Calculated properties

Q: What does DFT-LDA give for LaNi$_2$Ge$_2$ in I4/mmm, tetragonal?
A: The calculated bandgap is 0.00 eV.
Experiment gives it a band gap of 0 eV (a metal, no gap).

Task: estimate the HSE06 hybrid DFT result for a sheet of InSbSe3.
Answer: calculated bandgap 1.23 eV

Q: What does DFT-LDA give for a (100) slab of HfNiGeSi in Pmn2$_1$, orthorhombic (film 3.9 angstroms in thickness)?
A: The calculated bandgap is 0.00 eV.

Task: estimate the HSEsol result for ordered ScAs$_{0.5}$P$_{0.5}$ in P4/mmm, tetragonal.
Answer: calculated bandgap 0.00 eV

Task: estimate the LAK result for Pb$_3$Sn$_2$Se$_4$S in Cm, monoclinic.
Answer: calculated bandgap 0.63 eV

Q: What does HSEsol give for a (010)-oriented surface of monoclinic Ge₃SSeTe in Cm (10.0 Å film)?
A: The calculated bandgap is 1.10 eV.

Q: What does DFT (PBE) give for NiAl$_2$In in P2/m, monoclinic?
A: The calculated bandgap is 0.00 eV.

Q: What does LDA (VWN) give for the (10-10) surface of SiAl2 in P-3m1 (7.4 Å film)?
A: The calculated bandgap is 0.00 eV.

Q: What does TPSS give for ScGa$_2$AlO$_6$ in R3, rhombohedral?
A: The calculated bandgap is 3.94 eV.

Q: What does r2SCAN+D3(BJ) give for the (110) surface of LiZnP in F-43m (10.2 Å film)?
A: The calculated bandgap is 1.39 eV.
Experiment gives bulk LiZnP (F-43m) a band gap of 2.04 eV (optical measurement at room temperature).

Q: What does DFT (PBE) give for a nanosheet of BP?
A: The calculated bandgap is 0.91 eV.

Q: What does HSE06 hybrid DFT give for the (110) surface of YScN2 in P4/mmm (11.7 Å film)?
A: The calculated bandgap is 0.99 eV.

Task: estimate the r2SCAN+D3(BJ) result for a (100) slab of CuBiSCl$_2$ in Cmcm, orthorhombic (film 8.0 angstroms in thickness).
Answer: calculated bandgap 1.06 eV
As measured, bulk CuBiSCl2 (Cmcm) has a band gap of 1.44 eV (polycrystal, optical transmission).

Task: estimate the DFT (PBEsol) result for a (10-10) slab of Ag$_3$In in P-3m1, trigonal (film 7.8 angstroms in thickness).
Answer: calculated bandgap 0.00 eV

Task: estimate the DFT-LDA result for ordered Sn$_{0.5}$Ge$_{0.5}$Se$_2$ in C2/m, monoclinic.
Answer: calculated bandgap 0.00 eV

Task: estimate the r2SCAN meta-GGA result for CsKAgSbCl$_6$ in F-43m, cubic.
Answer: calculated bandgap 1.65 eV

Task: estimate the HSE06 hybrid DFT result for Al2PSb in R3m.
Answer: calculated bandgap 1.12 eV

Task: estimate the HSE06@PBE result for the (101) surface of NaGaTe2 in I4/mcm (13.0 Å film).
Answer: calculated bandgap 1.39 eV

Q: What does PW91 give for a (001) slab of ordered W$_{0.6}$Mo$_{0.4}$ in C2/m, monoclinic (film 5.0 angstroms in thickness)?
A: The calculated bandgap is 0.00 eV.

Task: estimate the DFT (PBEsol) result for ScInGa$_2$O$_6$ in R3, rhombohedral.
Answer: calculated bandgap 2.76 eV

Task: estimate the HSE06@PBE result for a (10-10) slab of wurtzite ZnSe (film 10.5 angstroms in thickness).
Answer: calculated bandgap 2.57 eV
In the lab, bulk ZnSe (hexagonal, P63mc) shows a band gap of 2.79 eV.

Task: estimate the PBE+D3(BJ) result for ordered PtS$_{0.5}$Se$_{1.5}$ in P2/m, monoclinic.
Answer: calculated bandgap 0.00 eV

Task: estimate the RPBE result for a (010) slab of In$_2$AlPAs$_2$ in Cm, monoclinic (film 4.1 angstroms in thickness).
Answer: calculated bandgap 1.84 eV

Task: estimate the DFT (PBEsol) result for a (001) slab of FeGa$_3$ in P4$_2$/mnm, tetragonal (film 9.7 angstroms in thickness).
Answer: calculated bandgap 0.00 eV

Task: estimate the rSCAN result for the (110) surface of rock-salt InP in Fm-3m (3.9 Å film).
Answer: calculated bandgap 0.00 eV
Measurements on InP (phase not stated) find a band gap of 1.35 eV (direct, unstrained).

Q: What does DFT (PBE) give for Sc2YN3 in P-3m1?
A: The calculated bandgap is 0.00 eV.

Q: What does PW91 give for SrAl$_2$Si$_2$ in P-3m1, trigonal?
A: The calculated bandgap is 0.00 eV.

Task: estimate the HSE06@PBE result for HfSnS4 in Imma.
Answer: calculated bandgap 1.17 eV

Q: What does DFT (PBEsol) give for InAl$_2$SbAs$_2$ in Imm2, orthorhombic?
A: The calculated bandgap is 0.48 eV.

Q: What does r2SCAN meta-GGA give for the (11-20) surface of VNbC2 in P-6m2 (6.1 Å film)?
A: The calculated bandgap is 0.00 eV.

Q: What does DFT (PBE) give for a film with its surfaces parallel to the (11-20) planes of CoPt (thickness ≈ 8 Å, indexed as {110} in the underlying cubic cell, Ir substituted for the outermost Co)?
A: The calculated bandgap is 0.00 eV.

Q: What does HSEsol give for a (001) slab of diamond-cubic Ge (8.6 Å layer with hydrogen surface passivation)?
A: The calculated bandgap is 1.79 eV.